First-principles data

| crystal | space group | system | measured | theory | remark | top optical phonon [cm-1] |
|---|---|---|---|---|---|---|
| tetragonal KMnSe₂ | I4̄m2 | - | - | r2SCAN meta-GGA | without LO-TO splitting | 256 |
| rhombohedral Cd₅SSeTe₃ | R3m | - | - | GGA-PBEsol | without LO-TO splitting | 268 |
| CaZn4S5 | I-4m2 | - | - | r2SCAN meta-GGA | without LO-TO splitting | 372 |
| rhombohedral graphite (C) | - | -2.4% biaxial strain in the (0001) plane | unstrained C (diamond, Fd-3m): highest zone-centre phonon 1332 cm⁻¹ (single crystal, T2g, Raman) | r²SCAN+rVV10 | without LO-TO splitting | 1737 |
| trigonal V₃MoS₅Se₃ | P3m1 | - | - | rVV10 | without LO-TO splitting | 429 |
| orthorhombic Ag₂HgSnS₂Te₂ | Fmm2 | - | - | r2SCAN meta-GGA | without LO-TO splitting | 295 |
| trigonal BaSi2 | P-3m1 | - | BaSi2 (orthorhombic, Pnma): highest zone-centre phonon 486 cm⁻¹ (film, Raman microscopy) | GGA-PBEsol | without LO-TO splitting | 415 |
| rhombohedral Cd₂Fe₃Si | R3̄m | +0.8% biaxial strain in the (0001) plane | - | HSE06 hybrid DFT | without LO-TO splitting | 396 |
| w-BN | P63mc | - | BN (hexagonal, AA' stacking, P63/mmc): highest zone-centre phonon 1366 cm⁻¹ (Raman spectroscopy) | HSE06 hybrid DFT | without LO-TO splitting | 1156 |
| tetragonal Mg₂La₂Pd | I4/mmm | +3% biaxial strain in the (001) plane, other dimensions held | - | HSEsol | without LO-TO splitting | 203 |
| monoclinic La₃SbBiAs | C2/c | at 1.5 GPa | - | PET-MAD-S 1.6 (machine-learned potential) | without LO-TO splitting | 145 |
| monoclinic Cu₂In₂Se₃S | C2 | at 4 GPa | - | SevenNet-l3i5 (machine-learned potential) | without LO-TO splitting | 308 |